Ni3Ga7 (Im-3m): calculated and measured properties

Lattice constant a. Calculations give 8.359 Å with DFT-r2SCAN. Experiment gives 8.428 Å (single crystal, single-crystal X-ray diffraction).